DFT results

* infinite-layer SrCuO₂ [P4/mmm, No. 123], -1.5% uniaxial strain along [001]: rMS-RPBEl volume per atom 13.6 Å³ per atom
* C6H11AuCl2S3 [P212121], +1% uniaxial strain along [001]: BEEF-vdW harmonic average of the effective mass of holes over crystal directions 5.035 m₀
* Cl3 Pb1 Rb1 [I4/mcm, No. 140]: DFT-r2SCAN calculated direct band gap 2.766 eV
* Al2 As1 In3 P4 [R3m, No. 160]: DFT-PBEsol harmonic average of the effective mass of holes over crystal directions 0.194 m₀
* Ti6Fe2Co3Ir [I4mm], -4.5% biaxial strain in the (110) plane: DFT-PBEsol density of states within about 0.4 eV of the Fermi energy 0.991 states/eV per atom, electron spin polarization in an energy window around EF 3.13 %, largest local spin magnetic moment μ_spin 0.245 μ_B, strain energy Es 38.05 meV per atom, mean in-plane stress σ∥ (positive = tensile) -9.162 GPa
* skippenite (Bi₂Se₂Te), +4.5% biaxial strain in the (11-20) plane: rev-vdW-DF2 strain energy Es 21.07 meV per atom, mean in-plane stress σ∥ (positive = tensile) 2.150 GPa
* Co3Ni2Si5 [P4/mmm]: r2SCAN+rVV10 formation energy per atom -0.32 eV/atom
* Fe1 Pt1 Rh1 [P4/nmm, No. 129]: DFT-PBEsol formation energy per atom -0.09 eV/atom
* Ag1 Ti1 [Imma, No. 74]: rev-vdW-DF2 net magnetization 0.21 μB/atom
* CsRbMnCl4Br2 [I-4m2]: revTPSS largest local spin magnetic moment μ_spin 2.942 μ_B
* Ir2 La1 Zn2 [I4/mmm, No. 139]: PBEsol+SOC density of states within about 0.2 eV of the Fermi energy 0.498 states/eV per atom
* Ge2 Mn2 U1 [I4/mmm, No. 139], +3.6% biaxial strain in the (001) plane: AM05 net magnetization 1.07 μB/atom; vs experiment: Ge2 Mn2 U1 (I4/mmm): net moment 1.2 μB/atom (roughly, at a low temperature, by pulsed-field magnetisation, on a single crystal)
* Ge2 Ni1 Pd1 [P2₁/m, No. 11]: DFT-PBEsol volume per atom 14.1 Å³ per atom
* Cd3Hg2Se5 [Imm2]: PET-OMAD-S (machine-learned potential) formation energy per atom -0.42 eV/atom
* Au4 Bi3 Sb1 [I4/mmm, No. 139]: PET-OMat-S (machine-learned potential) formation energy per atom -0.01 eV/atom
* Mg3As2 [C2/m]: SOGGA11 (remark: doubtful) me* 0.12 m₀